DFT results

r²SCAN run on RuCo3Ag (space group R3m), at 2 GPa finished: calculated band gap = 0.0 eV
HSE06 run on Al3GaN4 (space group No. 12) finished: calculated band gap = 4.6 eV; vs experiment: Al0.75Ga0.25N (alloy, wurtzite, P63mc): band gap = 5.25 eV (film, 300 K, deep-UV photoluminescence)
LDA run on Cu5NiPt4 (space group No. 123), (001) biaxial strain, ε = -1% finished: calculated band gap = 0.0 eV
r²SCAN run on SrPdAuAsSb (space group P4/nmm) finished: calculated band gap = 0.0 eV
HSE06 run on ZrSr2O2Se2 (space group No. 139), at the lattice parameters of Sr2ZrO2S2 finished: calculated band gap = 2.7 eV
HSE06 run on Al3B4N5As2 (space group No. 44) finished: calculated band gap = 0.0 eV
HSE06 run on MnK2CsSe4 (space group No. 121), 120° spin spiral finished: calculated band gap = 1.4 eV
LDA run on orthorhombic perovskite InBiO3 (space group No. 33), (100) biaxial strain, ε = +2.25% finished: calculated band gap = 2.9 eV
HSE06 run on Hf2NiSi2 (space group C2/m), -1.2% biaxial strain in the (001) plane finished: calculated band gap = 0.0 eV
HSE06 run on Ta2Ag3 (space group I4/mmm), on the lattice of Ta2Cu3 finished: calculated band gap = 0.0 eV
HSE06@PBE run on ZrAl2ZnN4 (space group No. 6) finished: calculated band gap = 3.7 eV
HSEsol run on GaNbZrC (space group No. 187) finished: calculated band gap = 0.0 eV
HSEsol run on Cu2SiSe3 (space group No. 14) finished: calculated band gap = 1.9 eV
PBEsol run on PdUSb (space group No. 194) finished: calculated band gap = 0.0 eV; vs experiment: band gap = 0 eV (CaIn2 type, a metal, no gap)
HISS run on Cu2CoBa (space group No. 166) (remark: doubtful: the cell isn't fully relaxed) finished: calculated band gap = 0.0 eV
OFR2 run on PtTa2Si2 (space group No. 71) finished: calculated band gap = 0.0 eV
GW (G0W0@PBE) run on CsCl3 (space group No. 166) finished: calculated band gap = 5.9 eV
HSE06 run on BaZrO3 (space group I4/mcm) finished: calculated band gap = 4.7 eV; vs experiment: BaZrO3 (Pm-3m): band gap = 4.97 eV (powder, 295 K, diffuse reflectance)
MGGAC run on IrBaO2 (space group No. 63), (010) biaxial strain, ε = +2% finished: calculated band gap = 0.0 eV
HSE12s run on C10H24Cu2N4O8 (space group No. 2), at p = 4 GPa (remark: not the ground state) finished: calculated band gap = 4.3 eV
HSE06 run on Al4Co5Ta (space group No. 123), at p = 12 GPa finished: calculated band gap = 0.0 eV
GW (G0W0@r2SCAN) run on Cr2OSBr2 (space group Pmmn), at 1 GPa finished: calculated band gap = 2.2 eV
OFR2 run on Ag2Nb (space group No. 191) finished: calculated band gap = 0.0 eV
HSE06@PBE run on ZrHfO2Se2 (space group No. 25), at p = 10 GPa finished: calculated band gap = 1.7 eV